SCAN run on C15 ErPt₂ finished: a = 7.526 Å; vs observed: a = 7.575 Å (diffraction)
G0W0 from r²SCAN run on antimony selenoiodide (SbSeI) (No. 62), geometry: r2SCAN-rVV10 finished: computed VBM–CBM gap = 2.19 eV; vs observed: band gap = 1.66 eV (indirect)
B3LYP run on delafossite LaCuO2 (R-3m) finished: volume = 18.6 Å³/atom; vs observed: volume = 18.10 Å³/atom (diffraction)
HSE06+D3 run on double perovskite barium zinc tungstate finished: high-frequency dielectric constant = 4.30
BLYP run on Bi2I4O13 (P212121) finished: volume = 18.1 Å³/atom; vs observed: volume = 15.62 Å³/atom (163 K, diffraction)
AM05 run on scheelite-type barium tungstate finished: C33 = 78.2 GPa, C44 = 25.5 GPa, C66 = 31.5 GPa
GGA-PBE run on L12 LuPt₃ (No. 221) finished: heat of formation = -1.02 eV atom⁻¹
revPBE run on BaV₆O₁₁ (barium vanadium oxide) (No. 194) finished: C33 = 243 GPa, C44 = 82.9 GPa, C66 = 89.1 GPa
r²SCANh run on rutile magnesium fluoride finished: heat of formation = -3.88 eV atom⁻¹; vs observed: formation enthalpy = -1124.2 kJ/mol (sellaite, 298.15 K)
BEEF-vdW run on CsOs₂O₆ (cesium osmium oxide) (No. 227) finished: volume = 15.1 Å³/atom
revTPSS run on TbB4 (P4/mbm) finished: G (polycrystalline average) = 155 GPa, Young's modulus (isotropic average) = 364 GPa, effective isotropic Poisson ratio = 0.176, C11 = 463 GPa, C12 = 80.5 GPa, C13 = 36.9 GPa
optB88-vdW run on cerium vanadate (CeVO₄) (No. 141) finished: a = 7.341 Å, unit cell dimension c = 6.481 Å; vs observed: a = 7.399, c = 6.496 Å (300 K, powder XRD)